revPBE predicts that dhcp Al (+2% biaxial strain in the (0001) plane) has a minimum optical phonon frequency ω_min at the Γ point (imaginary modes negative) of 82.59 cm-1.

MACE-MPA-0+D3(BJ) (machine-learned potential) predicts that SrAl₂B₂O₇ in R32 has a formation energy of -3.03 eV per atom.

PBE predicts that HfSiN in Cmmm has a density ρ of 8.775 g/cm3, a ⟨dNN⟩ of 2.119 Å, a lattice constant a of 7.304 Å, a unit cell dimension b of 7.381 Å, a c-axis lattice parameter of 3.097 Å and an average distance from the Si site to its 3 nearest neighbors of 2.151 Å.

SevenNet-l3i5 (machine-learned potential) predicts that Cd₆Te₅Se in P31m (+2.4% biaxial strain in the (0001) plane) has a mean atomic volume of 36.4 Å3/atom.

PET-OMat-S (machine-learned potential) predicts that Fe₃CoNi in Fmm2 (-3.6% biaxial strain in the (100) plane) has a mean atomic volume of 11.3 Å3/atom.

Experimentally, unstrained AgCl (Fm-3m) has a volume of 21.33 Å³/atom (diffraction). PBE predicts that rock-salt AgCl in Fm-3m (-3% biaxial strain in the (111) plane) has a mean atomic volume of 21.6 Å3/atom.

GFN1-xTB (tight binding) predicts that GeSi₃C₆ in Cm (remark: doubtful: it relaxed to a cell whose proportions differ from the given one's by over 8%) has a minimum optical phonon frequency ω_min at the Γ point (imaginary modes negative) of 119.7 cm-1.

SevenNet-0 (machine-learned potential) predicts that Ta₅MoC₆ in C2/m (+3.6% shear strain between [010] and [001]) has a strain energy of 5.070 meV per atom and a τ of 4.088 GPa.

PBE gives PtAuNi₂Si₂ in P3m1 a D(E) averaged from about 0.2 eV below to about 0.2 eV above EF of 0.361 states/eV per atom.

Measurements on ZrTiO4 (orthorhombic, Pbcn) at ambient pressure find a density of 5.15 g/cm³ (theoretical density from unit cell). PBE predicts that ZrTiO4 in P-4m2 (at 4 GPa) has a lattice constant a of 3.497 Å, a c-axis lattice parameter of 5.195 Å, a density ρ of 5.307 g/cm3, a ⟨dNN⟩ of 1.990 Å, a minimum distance from O to its nearest neighbors of 1.961 Å and a longest O bond length in the first coordination shell of 2.019 Å.

PBE predicts that BeCdSi₂P₄ in I4̄ (at 12 GPa) has a mean atomic volume of 17.1 Å3/atom.

LDA gives SnSiTe₂F₂ in Pmn2₁ an electron effective mass m* of 0.39 m₀.

Experiment gives Ta2C (hexagonal) a density of 15 g/cm³ (theoretical). PBEsol predicts that Ta2C in Pbcn has a density ρ of 15.21 g/cm3, a ⟨dNN⟩ of 2.163 Å, a lattice constant a of 4.903 Å, a unit cell dimension b of 6.204 Å, a c-axis lattice parameter of 5.368 Å and an average distance from the Ta site to its 3 nearest neighbors of 2.176 Å.

PBEsol gives RbLuAsI in R3m an electron effective mass m* of 0.70 m₀.

PBE gives TaNb₃Sb₄ in Pmm2 a density ρ of 9.174 g/cm3, a ⟨dNN⟩ of 2.804 Å, a lattice constant a of 3.729 Å, a unit cell dimension b of 3.752 Å, a c-axis lattice parameter of 12.25 Å and an average distance from the Sb site to its 6 nearest neighbors of 2.813 Å.

PET-OMat-S (machine-learned potential) predicts that In₄Al₂As₃Sb₃ in Cm has an elastic-constant Debye temperature TD of 225.1 K.